Relaxed structures from a DFT study of Na on Ge's site in GeSi (F-43m)

They can include metastable forms and reference structures, such as a clean host or a free molecule. Learned potentials proposed many of the starting structures, and made any amorphous part.

A periodic cell (Ge63NaSi64, charge +1), relaxed in r2SCAN:
128
Lattice="-11.0936 0 11.0936 0 11.0936 11.0936 -11.0936 11.0936 0" pbc="T T T"
Ge -5.522 5.514 0.007
Ge -8.264 8.272 0.032
Ge -2.826 0.062 2.827
Ge -5.547 2.77 2.775
Ge -8.312 5.536 2.78
Ge -2.771 5.543 2.773
Ge -11.061 8.27 2.832
Ge -5.542 8.308 2.774
Si -4.156 4.158 4.157
Si -6.928 6.929 4.163
Si -9.689 9.721 4.172
Si -12.457 12.49 4.181
Ge -5.545 0.007 5.547
Ge -5.545 5.535 5.547
Ge -8.318 8.306 5.549
Ge -2.771 8.309 5.547
Ge -5.543 11.084 5.548
Ge -8.317 13.844 5.536
Ge -13.869 13.865 5.55
Ge -11.1 16.609 5.526
Ge -11.084 5.513 5.57
Ge -13.86 8.305 5.561
Ge -11.093 11.08 5.558
Si -6.935 4.157 6.935
Si -9.707 6.928 6.936
Si -4.16 6.929 6.931
Si -12.476 9.698 6.943
Si -6.927 9.697 6.929
Si -15.248 12.476 6.938
Si -9.698 12.469 6.936
Si -12.477 15.245 6.937
Ge -8.266 0.062 8.265
Ge -8.317 5.544 8.32
Ge -2.776 5.537 8.315
Ge -16.624 8.306 8.325
Ge -11.092 8.309 8.326
Ge -5.543 8.31 8.321
Ge -0.029 8.278 8.268
Ge -13.864 11.086 8.321
Ge -8.314 11.077 8.318
Ge -11.094 13.849 8.317
Ge -5.533 13.845 8.32
Ge -16.635 13.866 8.317
Ge -8.313 16.611 8.316
Si -9.706 4.156 9.697
Si -12.476 6.921 9.708
Si -6.933 6.93 9.708
Si -15.242 9.698 9.709
Si -9.703 9.699 9.706
Si -4.165 9.727 9.689
Si -18.004 12.49 9.728
Si -12.475 12.468 9.709
Si -6.933 12.471 9.701
Si -15.248 15.246 9.708
Si -9.7 15.227 9.702
Si -12.467 17.992 9.716
Ge -8.344 2.756 11.094
Ge -11.091 5.532 11.094
Ge -13.858 8.308 11.093
Ge -8.323 8.309 11.094
Ge -2.82 8.282 11.061
Ge -16.627 11.082 11.092
Ge -11.09 11.079 11.094
Ge -5.555 11.081 11.095
Ge -13.867 13.85 11.091
Ge -8.314 13.851 11.097
Ge -16.658 16.61 11.085
Ge -11.091 16.6 11.093
Na -11.085 21.502 11.104
Si -20.838 12.472 12.444
Si -12.486 4.155 12.48
Si -15.249 6.928 12.478
Si -9.707 6.922 12.477
Si -18.013 9.721 12.495
Si -12.479 9.699 12.481
Si -6.94 9.699 12.478
Si -15.248 12.471 12.486
Si -9.707 12.469 12.478
Si -4.176 12.492 12.454
Si -18.035 15.228 12.482
Si -12.481 15.227 12.485
Si -6.933 15.247 12.479
Si -15.284 17.978 12.5
Si -9.714 17.99 12.472
Si -12.841 20.465 12.854
Ge -11.088 2.759 13.844
Ge -19.44 11.122 13.838
Ge -11.09 8.309 13.861
Ge -5.558 8.309 13.864
Ge -13.866 11.078 13.869
Ge -8.319 11.085 13.865
Ge -16.649 13.844 13.867
Ge -11.087 13.85 13.872
Ge -19.419 16.619 13.858
Ge -13.866 16.611 13.872
Si -9.707 9.699 15.244
Si -6.935 12.475 15.248
Si -20.796 15.23 15.245
Si -18.03 18.003 15.248
Si -12.476 6.93 15.251
Si -15.254 9.698 15.257
Si -18.025 12.451 15.254
Si -12.484 12.472 15.252
Si -15.258 15.225 15.261
Si -9.705 15.246 15.252
Si -12.491 17.971 15.294
Si -15.275 20.766 15.28
Ge -8.321 8.308 16.626
Ge -11.09 11.082 16.63
Ge -8.315 13.862 16.637
Ge -16.637 16.627 16.639
Ge -13.866 13.846 16.653
Si -12.495 9.726 18.017
Si -15.249 12.451 18.029
Si -9.731 12.494 18.009
Si -18.016 15.226 18.02
Si -12.477 15.229 18.038
Si -20.78 17.976 17.991
Si -15.245 18.003 18.034
Si -17.999 20.766 18.003
Ge -13.828 11.133 19.449
Ge -11.11 13.846 19.439
Ge -13.857 16.617 19.421
Si -20.43 20.467 20.437
Si -15.239 15.228 20.801
Si -17.987 17.973 20.785
Si -12.406 12.447 20.868
Ge -13.837 13.843 22.171

A periodic cell (Ge63NaSi64, charge +1), relaxed in r2SCAN:
128
Lattice="-11.0936 0 11.0936 0 11.0936 11.0936 -11.0936 11.0936 0" pbc="T T T"
Ge -2.756 2.761 0.008
Ge -5.52 5.513 0.011
Ge -8.26 8.261 0.023
Ge -2.828 0.051 2.832
Ge -5.55 2.77 2.78
Ge -0.005 2.762 2.76
Ge -8.315 5.542 2.778
Ge -2.773 5.547 2.778
Ge -11.068 8.271 2.823
Ge -5.544 8.312 2.771
Si -4.158 4.157 4.16
Si -6.93 6.931 4.161
Si -9.7 9.713 4.17
Si -12.465 12.485 4.181
Ge -8.312 2.77 5.542
Ge -5.545 5.541 5.548
Ge -8.32 8.311 5.548
Ge -2.769 8.312 5.547
Ge -16.639 11.088 5.55
Ge -5.544 11.073 5.548
Ge -8.322 13.845 5.539
Ge -11.101 16.607 5.524
Ge -11.081 5.517 5.569
Ge -11.096 11.081 5.557
Ge -13.872 13.864 5.552
Si -6.933 4.156 6.934
Si -9.705 6.926 6.937
Si -4.159 6.932 6.933
Si -12.478 9.693 6.941
Si -6.932 9.694 6.934
Si -15.251 12.469 6.935
Si -9.702 12.466 6.937
Si -12.479 15.243 6.936
Ge -8.263 0.056 8.265
Ge -11.085 2.762 8.336
Ge -8.315 5.546 8.319
Ge -2.775 5.542 8.317
Ge -11.092 8.309 8.325
Ge -5.545 8.313 8.322
Ge -0.021 8.262 8.263
Ge -13.865 11.084 8.321
Ge -8.316 11.08 8.321
Ge -5.534 13.845 8.325
Ge -16.634 13.864 8.315
Ge -11.095 13.853 8.317
Ge -8.315 16.613 8.318
Si -9.698 4.163 9.702
Si -12.476 6.92 9.709
Si -6.932 6.926 9.708
Si -15.244 9.693 9.707
Si -9.703 9.696 9.706
Si -4.165 9.712 9.703
Si -18.005 12.486 9.721
Si -12.476 12.466 9.708
Si -6.933 12.467 9.706
Si -15.25 15.244 9.706
Si -9.7 15.227 9.704
Si -12.469 17.998 9.717
Ge -8.331 2.763 11.088
Ge -11.092 5.534 11.094
Ge -5.566 5.518 11.085
Ge -13.861 8.307 11.094
Ge -8.321 8.308 11.094
Ge -2.82 8.27 11.072
Ge -16.628 11.082 11.091
Ge -11.091 11.079 11.094
Ge -5.553 11.081 11.098
Ge -13.868 13.852 11.089
Ge -8.314 13.852 11.098
Ge -11.092 16.605 11.094
Na -11.06 21.525 11.074
Si -12.484 4.163 12.487
Si -15.249 6.925 12.48
Si -9.706 6.92 12.479
Si -18.018 9.712 12.485
Si -12.479 9.695 12.48
Si -6.938 9.694 12.48
Si -20.832 12.512 12.45
Si -15.248 12.467 12.483
Si -9.705 12.466 12.479
Si -4.177 12.485 12.469
Si -18.031 15.235 12.485
Si -12.48 15.225 12.484
Si -6.933 15.244 12.483
Si -15.282 17.975 12.495
Si -9.715 17.997 12.472
Si -12.826 20.496 12.828
Ge -19.452 11.098 13.827
Ge -11.092 8.308 13.863
Ge -13.865 11.079 13.867
Ge -8.317 11.084 13.868
Ge -16.647 13.845 13.864
Ge -11.086 13.851 13.871
Ge -19.417 16.621 13.863
Ge -13.867 16.609 13.87
Ge -16.644 19.4 13.866
Si -9.705 9.693 15.247
Si -18.032 12.461 15.247
Si -20.796 15.233 15.248
Si -12.477 6.926 15.254
Si -15.25 9.694 15.253
Si -12.48 12.467 15.251
Si -6.931 12.468 15.254
Si -15.256 15.224 15.26
Si -9.703 15.243 15.252
Si -18.027 18.006 15.255
Si -12.492 17.975 15.285
Si -15.275 20.774 15.28
Ge -11.088 11.082 16.631
Ge -16.638 16.619 16.641
Ge -19.415 19.401 16.637
Ge -13.862 19.398 16.648
Ge -13.86 13.845 16.651
Si -12.483 9.713 18.02
Si -15.243 12.462 18.036
Si -9.719 12.487 18.008
Si -18.02 15.225 18.024
Si -12.481 15.234 18.035
Si -20.787 17.973 17.993
Si -15.252 18.005 18.031
Si -18.007 20.776 18.011
Ge -13.86 16.62 19.421
Ge -16.634 19.4 19.418
Ge -13.823 11.098 19.456
Si -20.412 20.45 20.414
Si -12.442 12.505 20.842
Si -15.243 15.231 20.801
Si -17.99 17.971 20.791

A periodic cell (Ge63NaSi64, atomic moments summing to 0.4 μB), relaxed in r2SCAN:
128
Lattice="-11.0936 0 11.0936 0 11.0936 11.0936 -11.0936 11.0936 0" pbc="T T T"
Ge -5.536 5.538 0.009
Ge -0.061 2.784 2.799
Ge -2.766 5.539 2.777
Ge -5.54 8.311 2.775
Ge -8.292 11.027 2.796
Si -4.15 4.145 4.16
Si -6.926 6.922 4.158
Si -9.71 9.678 4.16
Si -12.491 12.452 4.162
Ge -11.075 5.538 5.549
Ge -5.541 5.532 5.544
Ge -13.85 8.309 5.544
Ge -8.308 8.31 5.546
Ge -2.769 8.296 5.536
Ge -16.626 11.091 5.549
Ge -11.079 11.083 5.544
Ge -8.311 13.837 5.544
Ge -13.858 13.851 5.546
Si -6.923 4.144 6.935
Si -9.69 6.927 6.937
Si -4.151 6.916 6.931
Si -12.463 9.696 6.931
Si -6.914 9.703 6.926
Si -15.237 12.471 6.938
Si -9.694 12.467 6.94
Si -12.463 15.245 6.923
Ge -13.856 5.537 8.324
Ge -8.307 5.535 8.319
Ge -16.629 8.31 8.326
Ge -11.082 8.305 8.323
Ge -5.545 8.302 8.31
Ge -13.852 11.077 8.319
Ge -8.307 11.074 8.318
Ge -2.768 11.064 8.312
Ge -16.632 13.847 8.319
Ge -11.088 13.85 8.315
Ge -5.532 13.85 8.319
Ge -13.866 16.604 8.306
Ge -8.312 16.621 8.318
Ge -11.102 19.395 8.323
Si -9.7 4.153 9.701
Si -12.468 6.921 9.713
Si -6.914 6.918 9.707
Si -15.241 9.698 9.71
Si -9.692 9.691 9.707
Si -4.156 9.684 9.698
Si -18.014 12.458 9.702
Si -12.469 12.467 9.705
Si -6.924 12.465 9.704
Si -15.245 15.241 9.706
Si -9.7 15.233 9.705
Si -12.483 17.987 9.692
Ge -8.257 2.81 11.054
Ge -11.077 5.536 11.099
Ge -13.856 8.309 11.098
Ge -8.306 8.3 11.09
Ge -16.627 11.082 11.099
Ge -11.082 11.078 11.092
Ge -5.535 11.075 11.086
Ge -13.857 13.849 11.088
Ge -8.312 13.848 11.092
Ge -2.767 13.848 11.081
Ge -11.083 16.625 11.09
Ge -16.586 16.658 11.091
Ge -13.834 19.413 11.076
Ge -8.318 19.389 11.092
Na -21.59 11.737 11.595
Si -12.414 20.774 12.401
Si -12.488 4.157 12.469
Si -15.242 6.928 12.488
Si -9.688 6.925 12.486
Si -18.017 9.684 12.469
Si -12.465 9.693 12.483
Si -6.921 9.692 12.475
Si -15.236 12.472 12.485
Si -9.696 12.463 12.481
Si -4.149 12.462 12.472
Si -12.47 15.236 12.476
Si -6.92 15.233 12.478
Si -17.982 15.27 12.466
Si -15.216 18.032 12.481
Si -9.693 17.997 12.488
Si -20.006 13.261 13.285
Ge -11.093 19.401 13.848
Ge -13.817 22.164 13.813
Ge -11.084 8.301 13.87
Ge -13.858 11.074 13.867
Ge -8.309 11.072 13.865
Ge -16.635 13.847 13.863
Ge -5.532 13.847 13.868
Ge -11.084 13.851 13.866
Ge -19.399 16.62 13.862
Ge -13.852 16.626 13.867
Ge -8.304 16.613 13.873
Ge -16.625 19.401 13.861
Si -20.787 15.224 15.242
Si -18.021 18.014 15.248
Si -15.232 20.777 15.239
Si -12.462 6.914 15.263
Si -15.246 9.697 15.26
Si -9.701 9.695 15.253
Si -18.016 12.449 15.252
Si -12.472 12.465 15.25
Si -6.926 12.463 15.252
Si -15.244 15.232 15.251
Si -9.697 15.234 15.258
Si -12.472 18.006 15.255
Ge -11.089 11.077 16.64
Ge -8.309 13.846 16.647
Ge -13.852 13.851 16.646
Ge -16.633 16.626 16.634
Ge -19.408 19.404 16.642
Ge -16.613 11.095 16.651
Ge -22.163 16.634 16.654
Si -12.477 9.683 18.015
Si -15.234 12.463 18.033
Si -9.705 12.462 18.031
Si -18.019 15.232 18.02
Si -12.472 15.248 18.026
Si -20.788 18.016 18.032
Si -15.245 18.012 18.022
Si -18.027 20.776 18.036
Ge -11.094 13.848 19.418
Ge -19.446 22.174 19.452
Si -12.51 12.461 20.764
Si -15.25 15.246 20.796
Si -18.012 17.999 20.79
Si -20.833 20.729 20.814

A periodic cell (Ge63NaSi64, atomic moments summing to 0.4 μB), relaxed in r2SCAN:
128
Lattice="-11.0936 0 11.0936 0 11.0936 11.0936 -11.0936 11.0936 0" pbc="T T T"
Ge -8.25 8.249 0.048
Ge -2.824 0.047 2.825
Ge -5.55 2.767 2.783
Ge -8.318 5.536 2.781
Ge -2.779 5.553 2.78
Ge -11.083 8.266 2.837
Ge -5.556 8.321 2.775
Si -4.161 4.163 4.162
Si -6.936 6.934 4.165
Si -9.704 9.724 4.159
Si -12.47 12.493 4.174
Ge -5.549 5.541 5.55
Ge -8.325 8.32 5.545
Ge -8.322 13.851 5.541
Ge -11.102 16.592 5.516
Ge -2.782 2.77 5.552
Ge -2.773 8.32 5.558
Ge -11.102 11.084 5.555
Ge -5.547 11.094 5.554
Si -6.937 4.161 6.936
Si -9.711 6.935 6.933
Si -4.164 6.934 6.937
Si -12.485 9.698 6.941
Si -6.931 9.702 6.934
Si -15.258 12.472 6.934
Si -9.707 12.472 6.935
Si -12.487 15.245 6.937
Ge -8.283 0.083 8.279
Ge -5.546 2.77 8.319
Ge -8.318 5.553 8.318
Ge -11.097 8.311 8.327
Ge -5.54 8.322 8.329
Ge -0.046 8.255 8.253
Ge -13.872 11.085 8.322
Ge -8.318 11.084 8.321
Ge -5.534 13.85 8.325
Ge -11.098 13.854 8.32
Ge -13.874 16.631 8.322
Ge -8.321 16.622 8.325
Si -9.709 4.168 9.695
Si -12.485 6.928 9.713
Si -6.932 6.935 9.711
Si -15.255 9.7 9.709
Si -9.706 9.701 9.708
Si -4.151 9.729 9.704
Si -18.019 12.504 9.734
Si -12.481 12.468 9.709
Si -6.931 12.473 9.709
Si -15.255 15.244 9.71
Si -9.706 15.235 9.709
Si -12.486 18.004 9.723
Na -10.893 21.369 10.949
Ge -13.82 2.734 11.085
Ge -8.363 2.76 11.1
Ge -11.098 5.537 11.097
Ge -13.87 8.313 11.098
Ge -8.325 8.311 11.098
Ge -2.825 8.277 11.086
Ge -16.64 11.088 11.094
Ge -11.095 11.08 11.097
Ge -5.551 11.082 11.103
Ge -13.871 13.849 11.093
Ge -8.318 13.852 11.1
Ge -16.665 16.605 11.091
Ge -11.098 16.612 11.099
Ge -5.509 16.587 11.105
Si -20.917 12.458 12.378
Si -12.495 4.165 12.487
Si -15.261 6.933 12.483
Si -9.712 6.928 12.483
Si -18.036 9.734 12.497
Si -12.486 9.702 12.486
Si -6.939 9.698 12.486
Si -15.26 12.474 12.488
Si -9.707 12.468 12.483
Si -4.169 12.494 12.466
Si -18.051 15.231 12.484
Si -12.486 15.231 12.488
Si -6.934 15.243 12.487
Si -15.289 17.973 12.496
Si -9.721 18.002 12.488
Si -12.748 20.566 12.764
Ge -11.097 2.754 13.836
Ge -19.478 11.141 13.816
Ge -11.097 8.312 13.87
Ge -13.873 11.084 13.874
Ge -8.322 11.084 13.873
Ge -16.657 13.849 13.873
Ge -11.092 13.849 13.873
Ge -19.423 16.627 13.867
Ge -13.873 16.61 13.878
Ge -16.651 19.395 13.87
Si -18.046 12.455 15.247
Si -20.805 15.222 15.232
Si -12.481 6.933 15.262
Si -15.261 9.703 15.263
Si -9.71 9.7 15.256
Si -12.488 12.474 15.261
Si -6.933 12.47 15.259
Si -15.267 15.232 15.269
Si -9.706 15.244 15.256
Si -18.038 18.015 15.261
Si -12.488 17.968 15.298
Si -15.27 20.768 15.276
Ge -11.095 11.086 16.641
Ge -8.318 13.861 16.641
Ge -16.647 16.63 16.648
Ge -19.426 19.401 16.645
Ge -16.639 22.171 16.643
Ge -13.871 13.849 16.659
Ge -11.088 16.601 16.67
Ge -13.865 19.39 16.654
Si -12.499 9.736 18.04
Si -9.74 12.507 18.02
Si -18.027 15.236 18.033
Si -20.812 17.967 17.99
Si -15.258 18.013 18.042
Si -18.024 20.789 18.025
Si -15.238 12.452 18.052
Si -12.481 15.231 18.051
Ge -13.866 16.623 19.425
Ge -16.645 19.398 19.427
Ge -13.801 11.151 19.492
Ge -11.121 13.844 19.458
Si -20.262 20.291 20.265
Si -15.222 15.215 20.813
Si -17.984 17.963 20.817
Si -12.325 12.42 20.954

A periodic cell (Ge26NaSi27, atomic moments summing to 0.5 μB), relaxed in r2SCAN with forces of up to 0.16 eV/Å left:
54
Lattice="-8.3202 0 8.3202 0 8.3202 8.3202 -8.3202 8.3202 0" pbc="T T T"
Ge -2.688 2.658 0.07
Ge -0.098 2.647 2.668
Ge -5.566 2.873 2.75
Ge -8.339 5.567 2.804
Si -6.944 7.005 4.127
Si -4.175 4.24 4.164
Si -9.783 9.709 4.2
Ge -5.541 5.649 5.533
Ge -8.347 8.335 5.548
Ge -5.61 0.285 5.594
Ge -8.336 2.798 5.608
Ge -2.764 2.882 5.563
Ge -11.07 5.481 5.6
Si -6.92 4.24 6.904
Si -9.717 6.945 6.936
Si -4.132 7.007 6.937
Si -6.94 9.717 6.925
Si -9.66 12.562 6.949
Si -12.44 9.82 6.983
Na -8.12 15.53 7.961
Ge -5.639 2.784 8.318
Ge -13.747 5.493 8.283
Ge -8.341 5.552 8.324
Ge -2.794 5.584 8.337
Ge -11.094 8.345 8.308
Ge -5.559 8.338 8.331
Ge -8.316 11.115 8.304
Si -15.545 9.598 9.402
Si -9.746 4.196 9.728
Si -6.946 6.941 9.698
Si -12.508 6.995 9.688
Si -9.71 9.743 9.695
Si -12.509 12.449 9.697
Si -6.962 12.555 9.658
Si -4.203 9.709 9.761
Si -9.958 15.211 9.985
Ge -13.981 8.427 10.966
Ge -5.616 5.475 11.052
Ge -11.112 5.615 11.096
Ge -8.32 8.343 11.072
Ge -11.108 11.094 11.096
Ge -11.295 16.624 11.284
Si -6.995 9.82 12.42
Si -15.296 12.303 12.358
Si -9.698 6.993 12.488
Si -12.473 9.657 12.462
Si -9.71 12.455 12.495
Si -12.725 15.056 12.708
Ge -8.281 5.485 13.713
Ge -13.85 11.058 13.841
Ge -10.975 8.424 13.966
Si -14.524 14.745 14.517
Si -12.382 12.323 15.287
Si -9.416 9.632 15.505

A periodic cell (Ge63NaSi64, atomic moments summing to 0.4 μB), relaxed in r2SCAN:
128
Lattice="-11.0936 0 11.0936 0 11.0936 11.0936 -11.0936 11.0936 0" pbc="T T T"
Ge -8.257 8.255 0.054
Ge -2.814 0.038 2.808
Ge -0.017 2.756 2.755
Ge -8.317 5.542 2.779
Ge -2.778 5.545 2.773
Ge -11.096 8.291 2.815
Ge -5.551 8.315 2.772
Si -4.165 4.157 4.159
Si -6.936 6.935 4.163
Si -9.703 9.713 4.162
Si -12.482 12.488 4.179
Ge -5.552 5.538 5.548
Ge -8.323 8.319 5.549
Ge -2.773 8.316 5.548
Ge -5.548 11.088 5.545
Ge -8.321 13.852 5.538
Ge -11.105 16.59 5.516
Ge -2.791 2.768 5.559
Ge -11.099 11.085 5.551
Si -6.943 4.158 6.936
Si -9.712 6.933 6.933
Si -4.167 6.937 6.931
Si -12.484 9.699 6.939
Si -6.936 9.707 6.933
Si -15.266 12.468 6.938
Si -9.709 12.475 6.932
Si -12.488 15.245 6.936
Ge -8.298 0.087 8.284
Ge -5.549 2.773 8.323
Ge -8.327 5.547 8.322
Ge -2.782 5.546 8.315
Ge -11.099 8.31 8.326
Ge -5.547 8.323 8.323
Ge -0.06 8.264 8.254
Ge -13.872 11.086 8.322
Ge -8.323 11.088 8.322
Ge -11.098 13.857 8.319
Ge -5.54 13.852 8.316
Ge -8.324 16.627 8.317
Si -9.723 4.153 9.689
Si -12.486 6.92 9.708
Si -6.939 6.936 9.706
Si -15.252 9.696 9.707
Si -9.71 9.702 9.707
Si -4.154 9.727 9.693
Si -18.021 12.499 9.736
Si -12.482 12.473 9.706
Si -6.934 12.477 9.706
Si -9.708 15.242 9.703
Si -15.254 15.252 9.707
Si -12.492 18.011 9.725
Na -10.727 21.495 10.779
Ge -8.364 2.761 11.098
Ge -11.102 5.529 11.094
Ge -5.566 5.527 11.088
Ge -13.87 8.307 11.096
Ge -8.33 8.311 11.098
Ge -2.802 8.313 11.09
Ge -16.635 11.085 11.09
Ge -11.099 11.083 11.095
Ge -5.551 11.084 11.094
Ge -13.87 13.858 11.09
Ge -8.323 13.858 11.095
Ge -11.098 16.62 11.094
Ge -5.518 16.589 11.098
Si -20.881 12.467 12.439
Si -12.502 4.149 12.476
Si -15.261 6.924 12.478
Si -9.719 6.921 12.477
Si -18.026 9.73 12.496
Si -12.488 9.701 12.482
Si -6.941 9.702 12.478
Si -15.258 12.479 12.482
Si -9.711 12.473 12.479
Si -4.172 12.492 12.465
Si -18.053 15.239 12.482
Si -12.488 15.243 12.483
Si -6.937 15.245 12.483
Si -15.28 17.998 12.488
Si -9.729 18.007 12.49
Si -12.639 20.681 12.66
Ge -19.454 11.124 13.84
Ge -8.335 5.535 13.866
Ge -11.1 8.31 13.864
Ge -5.561 8.307 13.864
Ge -13.871 11.09 13.868
Ge -8.326 11.085 13.868
Ge -16.656 13.857 13.863
Ge -11.094 13.859 13.868
Ge -5.557 13.858 13.873
Ge -13.874 16.628 13.869
Si -9.714 9.699 15.249
Si -18.034 12.462 15.25
Si -20.807 15.22 15.234
Si -12.481 6.925 15.254
Si -15.257 9.703 15.253
Si -12.488 12.482 15.256
Si -6.939 12.467 15.259
Si -15.265 15.239 15.258
Si -9.71 15.252 15.252
Si -18.04 18.015 15.257
Si -12.492 17.989 15.285
Si -15.264 20.775 15.259
Ge -8.337 8.307 16.64
Ge -11.097 11.085 16.633
Ge -8.327 13.861 16.639
Ge -16.647 16.631 16.643
Ge -13.87 19.4 16.65
Ge -16.638 22.167 16.634
Ge -13.873 13.86 16.651
Ge -11.093 16.618 16.656
Si -12.508 9.74 18.027
Si -15.25 12.458 18.032
Si -9.754 12.51 18.019
Si -18.031 15.237 18.029
Si -12.484 15.245 18.038
Si -20.821 17.975 17.989
Si -15.261 18.016 18.037
Si -18.039 20.787 18.032
Ge -11.149 13.847 19.447
Ge -13.873 16.624 19.419
Ge -16.647 19.401 19.424
Ge -13.826 11.153 19.464
Si -20.185 20.194 20.181
Si -15.236 15.218 20.805
Si -17.992 17.971 20.815
Si -12.367 12.414 20.928
Ge -13.839 13.83 22.162

A periodic cell (Ge26NaSi27, atomic moments summing to 0.4 μB), relaxed in r2SCAN:
54
Lattice="-8.3202 0 8.3202 0 8.3202 8.3202 -8.3202 8.3202 0" pbc="T T T"
Ge -2.761 0.198 2.751
Ge -5.54 2.845 2.764
Ge -8.289 5.518 2.872
Si -6.913 7.009 4.148
Si -4.15 4.239 4.152
Si -9.663 9.798 4.182
Ge -5.451 0.065 5.447
Ge -2.762 2.851 5.548
Ge -11.055 5.542 5.543
Ge -5.54 5.607 5.548
Ge -8.317 8.355 5.546
Ge -8.311 2.713 5.621
Si -6.922 4.189 6.911
Si -9.697 6.964 6.926
Si -4.145 7.018 6.918
Si -12.451 9.746 6.919
Si -6.932 9.757 6.925
Si -9.684 12.54 6.95
Ge -5.627 2.711 8.292
Ge -11.023 2.783 8.284
Ge -2.873 5.524 8.304
Ge -13.814 5.574 8.334
Ge -8.313 5.567 8.305
Ge -11.084 8.347 8.311
Ge -5.556 8.357 8.314
Ge -8.323 11.124 8.324
Na -8.57 15.707 8.483
Si -15.448 9.618 9.519
Si -4.184 9.8 9.649
Si -9.71 4.209 9.707
Si -12.488 7.014 9.727
Si -6.941 6.967 9.693
Si -9.716 9.745 9.711
Si -12.557 12.403 9.673
Si -6.942 12.533 9.686
Si -10.298 14.773 10.311
Ge -8.297 2.778 11.021
Ge -5.559 5.547 11.048
Ge -13.941 8.445 11.021
Ge -11.079 5.617 11.09
Ge -8.315 8.354 11.083
Ge -11.111 11.113 11.109
Si -15.245 12.471 12.436
Si -12.386 15.213 12.377
Si -9.721 7.023 12.497
Si -12.481 9.697 12.478
Si -6.924 9.75 12.454
Si -9.664 12.408 12.544
Ge -8.322 5.581 13.819
Ge -11.019 8.458 13.948
Ge -13.855 11.12 13.851
Si -14.967 15.115 14.98
Si -12.441 12.475 15.242
Si -9.508 9.628 15.457

A periodic cell (Ge26NaSi27, net moment 1 μB), relaxed in HSE06 with forces of up to 0.12 eV/Å left:
54
Lattice="-8.3202 0 8.3202 0 8.3202 8.3202 -8.3202 8.3202 0" pbc="T T T"
Ge -2.779 2.792 0.084
Ge -5.536 5.518 0.051
Ge -5.596 8.293 2.725
Ge -5.491 2.75 2.82
Ge -8.272 5.485 2.815
Ge -2.743 5.544 2.8
Ge -11.027 8.316 2.79
Si -4.111 4.155 4.197
Si -6.908 6.911 4.171
Si -9.656 9.704 4.19
Ge -8.207 2.767 5.553
Ge -11.056 5.513 5.594
Ge -5.506 5.542 5.569
Ge -13.839 8.303 5.606
Ge -8.283 8.293 5.569
Ge -11.055 11.072 5.58
Ge -5.517 11.061 5.556
Ge -8.291 13.862 5.574
Si -4.13 6.939 6.949
Si -6.884 4.162 6.96
Si -9.677 6.926 6.958
Si -12.444 9.697 6.974
Si -6.91 9.699 6.951
Si -9.669 12.466 6.96
Ge -8.293 5.528 8.341
Ge -5.523 8.308 8.34
Ge -8.284 11.076 8.349
Ge -11.061 13.859 8.333
Ge -11.066 8.291 8.352
Ge -13.865 11.051 8.353
Si -9.675 4.158 9.744
Si -12.469 6.917 9.731
Si -6.905 6.919 9.729
Si -15.303 9.619 9.656
Si -9.68 9.695 9.722
Si -4.134 9.68 9.744
Si -6.893 12.448 9.748
Si -12.462 12.452 9.732
Si -9.66 15.141 9.798
Ge -8.291 8.307 11.113
Ge -16.595 11.057 11.088
Ge -11.082 11.05 11.112
Ge -13.839 13.847 11.117
Si -12.529 9.655 12.429
Si -9.681 6.933 12.503
Si -6.875 9.672 12.497
Si -9.7 12.398 12.547
Si -15.226 12.454 12.496
Si -12.434 15.209 12.514
Ge -11.129 8.308 13.817
Si -10.483 10.538 14.46
Si -12.457 12.443 15.284
Si -15.201 15.185 15.309
Na -8.977 8.786 16.024

A periodic cell (Ge26NaSi27, charge -2, net moment 1 μB), relaxed in HSE06:
54
Lattice="-8.3202 0 8.3202 0 8.3202 8.3202 -8.3202 8.3202 0" pbc="T T T"
Ge -2.727 0.201 2.716
Ge -5.551 2.847 2.734
Ge -8.315 5.507 2.839
Si -4.15 4.236 4.128
Si -6.922 7.01 4.104
Si -9.652 9.824 4.14
Ge -2.755 2.849 5.531
Ge -5.545 5.611 5.522
Ge -8.327 8.352 5.518
Si -6.908 4.174 6.893
Si -9.703 6.954 6.911
Si -4.124 7.003 6.901
Si -12.473 9.73 6.868
Si -6.918 9.746 6.901
Si -9.669 12.55 6.915
Ge -11.009 2.774 8.233
Ge -5.632 2.666 8.282
Ge -2.863 5.491 8.292
Ge -13.867 5.609 8.259
Ge -8.303 5.556 8.289
Ge -11.093 8.349 8.286
Ge -5.534 8.348 8.307
Ge -8.316 11.116 8.3
Na -8.812 15.702 8.758
Si -15.507 9.55 9.437
Si -4.157 9.816 9.636
Si -12.561 12.376 9.638
Si -9.711 4.2 9.694
Si -12.515 7.007 9.69
Si -6.922 6.951 9.689
Si -9.705 9.73 9.694
Si -6.939 12.555 9.654
Si -10.523 14.565 10.501
Ge -8.25 2.777 10.993
Ge -5.542 5.515 11.044
Ge -13.948 8.466 10.987
Ge -11.084 5.632 11.066
Ge -8.296 8.347 11.08
Ge -11.103 11.098 11.094
Si -12.303 15.174 12.292
Si -15.269 12.5 12.439
Si -9.706 7.006 12.496
Si -12.475 9.679 12.464
Si -6.882 9.732 12.46
Si -9.65 12.389 12.542
Ge -13.759 16.61 13.747
Ge -8.274 5.609 13.848
Ge -13.843 11.128 13.827
Ge -11.002 8.463 13.933
Ge -8.299 10.999 13.929
Ge -11.057 13.837 13.857
Si -15.185 15.376 15.17
Si -12.458 12.498 15.257
Si -9.451 9.565 15.478
